According to DFT (r2SCAN), a neutral C monovacancy (site 1 of 4) in Ti6Hf2C5 in Cm (periodic cell with 26 atoms) has a DOS within ~0.4 eV of EF of 0.574 states/eV per atom. According to PET-OMat-S (machine-learned potential), a P substitutional on Se (6-fold site) in MnCaSrSe3 in Cmcm (1/18 substitution) (remark: not the ground state) has an energy of substitution of 1.53 eV. According to DFT (PBEsol), SrAsH in P21/m (remark: without LO-TO splitting) has a highest optical phonon frequency at Γ of 1863 cm-1. According to rev-vdW-DF2, a 2D sheet of SnVS2Se2 in P2/m (1-layer) has an E_f of -0.47 eV per atom. According to DFT (r2SCAN), Rh3Ti2Y(110) in P4/mmm (film thickness 8.7 Å) has a DOS within ~0.2 eV of EF of 0.747 states/eV per atom. According to OFR2, CoZr3Ge2 in Pnma (remark: doubtful: it includes the strain energy of another functional's geometry) has an E_f of -0.75 eV per atom. At the MS-PBEl level, the (010) surface of Cd2SSe in Pmmn (11.0 Å film) (remark: doubtful: it includes the strain energy of another functional's geometry) shows a surface energy γ of 0.19 J/m^2. According to DFT (r2SCAN), the (11-20) surface of AgAlSe2 in R-3m (5.6 Å film) has a calculated lowest direct bandgap of 1.737 eV. Experimentally, bulk AgAlSe2 (I-42d) has a band gap of 2.5 eV. According to DFT (PBEsol), a Cl substitutional on Se (site 1 of 4) in Pb7S3Se4 in Cm (1/12 substitution) has an energy of substitution of -0.30 eV. According to DFT (PBEsol), MnMoV6 in Cmmm has a DOS within ~0.4 eV of EF of 1.126 states/eV per atom. At the DFT (PBEsol) level, BaPdAlSi2 in I-4m2 (remark: without LO-TO splitting) shows a highest optical phonon frequency at Γ of 348 cm-1. According to OFR2, Au2Nb5Zr in P-4m2 has an E_f of -0.17 eV per atom. At the HSE03 level, SnRuSc2 in P4/mmm shows a calculated band-gap energy of 0.00 eV. According to PBEsol+D3, Se5S3 in P1 (remark: doubtful: it includes the strain energy of another functional's geometry) has an enthalpy of mixing ΔH_mix with respect to pure C2/c selenium and C2/c sulfur of 34.77 meV/atom. According to hybrid DFT (HSE06), a Sn substitutional on Ge (site 2 of 2) in La5Ge2Te in Fmmm (1/8 substitution) has a DOS within ~0.4 eV of EF of 0.935 states/eV per atom. At the DFT (LDA) level, a Ti substitutional on Ca in InCu4Ca in F-43m (1/4 substitution) shows a DOS within ~0.4 eV of EF of 0.397 states/eV per atom.